DFT results

- Ag4Co3IrTe8 [R-3m], -2% biaxial strain in the (0001) plane: r2SCAN out-of-plane strain normal to (0001) 0.933 %
- Sb₂InSn [P4/mmm, tetragonal]: LDA calculated bandgap energy 0.00 eV
- VIr5 [Cmmm]: MACE-MPA-0 (machine-learned potential) G_VRH 210.8 GPa, Hill-averaged Young's modulus 532.4 GPa, Poisson's ratio νH in the Hill approximation 0.263, longitudinal sound velocity vl (polycrystalline) 5.778 km s⁻¹, polycrystalline transverse sound velocity 3.277 km s⁻¹, Debye temperature (elastic) 447.3 K
- Hf₆CoSe₂ [P6̄2m, hexagonal]: WC near-Fermi-level density of states (DOS, window half-width ≈ 0.2 eV) 0.543 states/eV per atom
- BaSrCu₃O₅ [C2/m, monoclinic], C2/m site ordering, fraction of unlike pairs = 100%: r2SCAN mean atomic volume 14.1 Å³/atom
- TaMo3Ru10Co2 [I4/mmm]: r2SCAN mean atomic volume 13.8 Å³/atom
- Co₃Pb₂Al [I4/mmm, tetragonal]: PBEsol mean atomic volume 15.0 Å³/atom
- rhombohedral LaAlO3 [R-3c]: WC calculated direct band gap 3.977 eV [experiment: band gap 5.5 eV (rhombohedral perovskite, single crystal, 300 K, VUV optical absorption)]
- C₇H₅P [Pc, monoclinic], [010] axis strained uniaxially by +1%: r2SCAN (remark: doubtful: the cell may not be fully relaxed) electron band mass 2.34 m_e
- 4H-zinc sulfide: HSE06 cell parameter a 3.834 Å, lattice constant c 12.54 Å, ρ_calc 4.053 g/cm3, average distance from each atom to its closest neighbor 2.349 Å, minimum first-shell coordination distance d_min of S 2.348 Å, longest center-to-vertex distance in the S coordination polyhedron 2.353 Å [experiment: a = 3.82, c = 12.48 Å (4H); ZnS (hexagonal, P63mc): density 4.09 g/cm³]
- Ti₂MnFe [Pm3̄m, cubic]: r2SCAN (remark: doubtful) orbital part of the moment on the most strongly magnetic element 0.015 μB, relative energy vs. Fm3̄m ordering -11.46 meV atom⁻¹, Poisson's ratio νH in the Hill approximation 0.115, longitudinal sound velocity vl (polycrystalline) 5.363 km s⁻¹, polycrystalline transverse sound velocity 3.537 km s⁻¹, Debye temperature (elastic) 489.4 K
- Hf2TaSe6 [R-3], +1.6% biaxial strain in the (0001) plane: OFR2 near-Fermi-level density of states (DOS, window half-width ≈ 0.2 eV) 0.471 states/eV per atom
- LuGaB2O6 [R-3], -3% biaxial strain in the (0001) plane: r2SCAN mean atomic volume 9.6 Å³/atom
- Fe₃Co₂ [P3̄m1, trigonal], (0001)-plane biaxial strain: -4.5%: PBEsol mean atomic volume 11.7 Å³/atom
- Bi4SeS [P-3m1]: HSE06 calculated bandgap energy 0.00 eV
- V3NiN [Pm-3m], on the lattice of V3PtN: BEEF-vdW max. atomic spin moment ms 0.000 μB, Poisson's ratio νH in the Hill approximation 0.312, longitudinal sound velocity vl (polycrystalline) 6.872 km s⁻¹, polycrystalline transverse sound velocity 3.595 km s⁻¹, Debye temperature (elastic) 519.5 K